Calculated properties

| Compound | Space group | Case | Theory | Remark | Result | expt. |
|---|---|---|---|---|---|---|
| Ga3Al2P3As2 | Imm2 | - | MACE-MPA-0 (machine-learned potential) | - | frequency of the lowest Γ-point optical mode (negative values denote imaginary frequencies) 66.62 cm-1 | - |
| NaLi₂BrI₂ | I4/mmm, no. 139 | pressurized to 2 GPa | DD-r2SCANH | - | calculated minimum direct band gap 6.732 eV | - |
| Cd₄Zn₂S₃Se₃ | P3m1, no. 156 | - | hybrid DFT (HSE06) | - | calculated bandgap energy 1.72 eV | - |
| InHI | Immm, no. 71 | - | DFT (PBEsol) | - | unit cell dimension a 4.717 Å; unit cell dimension b 4.821 Å; lattice parameter c 15.12 Å; density ρ 4.687 g/cm^3; mean nearest-neighbour distance 2.341 Å | - |
| Cu₄AgAl₅ | P4/mmm, no. 123 | - | AM05 | - | near-Fermi-level density of states (DOS, window half-width ≈ 0.2 eV) 0.311 states/eV per atom | - |
| Cs₃FCl₂ | P3̄m1, no. 164 | - | DFT (PBEsol) | - | frequency of the lowest Γ-point optical mode (negative values denote imaginary frequencies) 39.38 cm-1; direction-averaged optical dielectric constant 2.524; n_∞ (orientational average) 1.589; optical anisotropy Δn (n_e − n_o) 0.016 | - |
| Co₂HfGe₂ | I4/mmm, no. 139 | - | hybrid DFT (HSE06) | without LO-TO splitting | top zone-centre optical mode 349 cm-1 | - |
| Ni2In-type CaF₂ | - | - | DFT (r2SCAN) | - | E − E_fluorite 191.2 meV atom⁻¹ | - |
| TiV₂Ga₃ | Cmmm, no. 65 | -2.4% [010] uniaxial strain | DFT (PBEsol) | - | near-Fermi-level density of states (DOS, window half-width ≈ 0.2 eV) 0.533 states/eV per atom; E_strain 2.425 meV atom⁻¹; uniaxial stress (tension positive) -2.238 GPa | - |
| Ba₂ScAsS₂O₄ | I4/mmm, no. 139 | - | vdW-DF2 | doubtful: the cell and its end members may not have kept one structure | mixing energy relative to Ba₂ScAsO₆ and Ba₂ScAsS₆ in the Fm3̄m structure 259.7 meV atom⁻¹ | - |
| wurtzite GaP | - | - | DFT (PBEsol) | - | volume 20.1 Å³ per atom | GaP (F-43m): volume 20.24 Å³/atom (diffraction) |
| Mg2InPN4 | Pmn21 | - | r2SCAN+D4 | - | frequency of the lowest Γ-point optical mode (negative values denote imaginary frequencies) 111.4 cm-1; direction-averaged optical dielectric constant 4.672; n_∞ (orientational average) 2.162 | - |
| SrMg₂N₂ | P3̄m1, no. 164 | - | PET-OMAD-S (machine-learned potential) | - | incompressibility 97 GPa | - |
| zinc-blende BP | - | +4.5% [001]/[110] shear strain | hybrid DFT (HSE06) | - | calculated minimum direct band gap 3.716 eV | BP (F-43m): smallest direct gap 4.25 eV (film, photo- and electroreflectance) |
| pyrite-type RuS2 | Pa-3 | at 9 GPa | DFT (PBEsol) | - | volume 13.9 Å³ per atom | RuS2 (Pa-3) at ambient pressure: volume 14.72 Å³/atom (diffraction) |
| SnGeSb₂Se₅ | R3m, no. 160 | - | r2SCAN+rVV10 | - | formation enthalpy -0.27 eV atom⁻¹ | - |
| Ba₂Cu₂SSe₂ | C2/m, no. 12 | - | DFT (r2SCAN) | - | volume 24.5 Å³ per atom | - |
| chalcopyrite MgSnP₂ | - | - | DFT (r2SCAN) | without LO-TO splitting | top zone-centre optical mode 365 cm-1 | - |
| Ga₃NP₂ | Imm2, no. 44 | fixed Al₃NP₂ cell | hybrid DFT (HSE06) | - | calculated bandgap energy 1.29 eV | - |
| CaZrCl₆ | Fm3̄m, no. 225 | - | GLLB-SC | doubtful | directionally averaged hole effective mass (harmonic mean) 2.259 m_e | - |
| hexagonal La₂O₃ | P3̄m1, no. 164 | -0.75% [11̄00] uniaxial strain | mBEEF | - | volume 16.4 Å³ per atom | unstrained La2O3 (Ia-3): volume 18.62 Å³/atom (diffraction) |
| In2GaAl2N5 | R3m | - | DFT (PBEsol) | without LO-TO splitting | top zone-centre optical mode 786 cm-1 | - |
| MoGeO₂ | C2/m, no. 12 | - | hybrid DFT (HSE06) | doubtful | near-Fermi-level density of states (DOS, window half-width ≈ 0.2 eV) 0.274 states/eV per atom | - |
| ZnSnF₆ | Fm3̄m, no. 225 | - | PBEsol+D3(BJ)-ATM | - | Poisson's ratio (Voigt–Reuss–Hill average) 0.335; isotropic aggregate V_P 5.824 km s⁻¹; polycrystalline shear wave velocity 2.898 km s⁻¹; θ_D^el 386.7 K | - |
| Ba₂IrCu | R3m, no. 160 | +1.5% (0001) biaxial strain | DFT (r2SCAN) | without LO-TO splitting | top zone-centre optical mode 166 cm-1 | - |
| SmOsGe₃ | I4mm, no. 107 | - | DFT (r2SCAN) | - | formation enthalpy -0.46 eV atom⁻¹ | - |
| BeZnGe₂As₄ | I4̄, no. 82 | - | hybrid DFT (HSE06) | - | calculated minimum direct band gap 1.566 eV | - |
| FeCuS | P4/nmm, no. 129 | - | MS-B86bl | - | near-Fermi-level density of states (DOS, window half-width ≈ 0.2 eV) 0.444 states/eV per atom | - |
| MgBe5S2Te4 | P3m1 | +3% uniaxial strain along [0001] | DFT (r2SCAN) | - | calculated minimum direct band gap 1.265 eV | - |
| Hf₃Ti₂SSe₉ | P3m1, no. 156 | - | vdW-DF2 | doubtful: the gap is so narrow that the bands may be crossed or inverted | calculated minimum direct band gap 0.231 eV | - |
| BiInS₃ | P2₁/m, no. 11 | +1.6% (010) biaxial strain | DD-RSH-CAM | - | calculated minimum direct band gap 2.453 eV | BiInS3 (Pnma): band gap 1.3 eV (film, 500 nm, optical absorption) |
| SrPtSb-type BaPtAs | - | - | PET-OMat-S (machine-learned potential) | - | volume 26.6 Å³ per atom | - |